DFT results

Ge4SeTe3 [Cm]; HSE; a: 11.95 Å; unit-cell parameter b: 8.222 Å; unit cell dimension c: 4.334 Å; ρ: 5.884 g cm⁻³; average distance from each atom to its closest neighbor: 2.709 Å; β angle of the conventional unit cell: 93.89 °
Bi3O4At [P4/mmm]; HSE; mean atomic volume: 19.6 Å^3/atom
C₆H₆O₄ [P2₁], at 1 gigapascals; rVV10; effective mass of electrons: 2.18 m₀
Nb-Ta-Mo compound Nb₃Ta₂Mo₄ [P-3m1]; GGA-PBEsol; bulk modulus B_0: 232 GPa
Cu₃GeS₄ [Pmn2₁]; MACE-MPA-0 (machine-learned potential) (remark: without LO-TO splitting); highest-frequency Γ mode without LO–TO splitting: 319 cm⁻¹
Sc-Ag-Ni-Ga compound ScAgNiGa [P6₃mc]; PET-OMat-S (machine-learned potential); lowest ω_opt(Γ) (< 0 if imaginary): 81.30 cm⁻¹
1T-WS₂ [P-3m1]; r²SCAN+rVV10; mean atomic volume: 18.1 Å^3/atom [expt.: WS2 (R3m): volume = 17.74 Å³/atom (diffraction)]
magnesium scandium oxide (Mg₂Sc₆O) [Fm-3m]; r²SCAN+D3(BJ)-ATM; mean atomic volume: 20.6 Å^3/atom